Computed values

| Crystal | Symmetry | Case | Theory | Cell volume per atom [Å³/atom] | expt. |
|---|---|---|---|---|---|
| tetragonal MgBePb₂As₄ | I4̄ | - | LDA | 25 | - |
| BaHOBr | P63mc | - | r²SCAN+D3(BJ) | 23 | - |
| Hg3SbAs2P3 | P31m | - | HSE06+D3(BJ) | 25 | - |
| tetragonal Pd₂NiRu₅ | I4/mmm | - | r²SCAN+rVV10 | 13 | - |
| orthorhombic TiPtZn | Cmcm | - | r²SCAN+D3(BJ)+SOC | 15 | - |
| Cu7P | Fm-3m | - | r2SCAN | 12 | - |
| trigonal Hf₂ZrSeTe₅ | P3m1 | - | SCAN+rVV10 | 30 | - |
| HfTh2O3I6 | Cm | - | BEEF-vdW | 29 | - |
| tetragonal TiTaCu | P4/nmm | under an applied pressure of 6 GPa | HSE06 | 15 | - |
| monoclinic In₃AlSb₂As₂ | C2 | under an applied pressure of 1.5 GPa | SevenNet-l3i5 (machine-learned potential) | 30 | - |
| orthorhombic Sr₂Zn₄GaSnGe₂ | Amm2 | - | r²SCAN+SOC | 21 | - |
| hexagonal hafnium ditelluride | P6₃mc | under an applied pressure of 4.5 GPa | rVV10 | 28 | - |
| trigonal CdZnTe₂ | P3m1 | - | vdW-DF-C09 | 32 | - |
| orthorhombic titanium(III) oxide | Immm | - | SevenNet-l3i5 (machine-learned potential) | 11 | Ti2O3 (R-3c): volume = 10.44 Å³/atom (diffraction) |
| monoclinic InGaAl₂P₄ | Cm | -4.5% isotropic strain within the (001) plane | MACE-MPA-0+D3(BJ) (machine-learned potential) | 21 | - |
| Ba3Mg2As4 | C2/m | at 1.5 GPa | PET-OMAD-S+D3(BJ) (machine-learned potential) | 27 | - |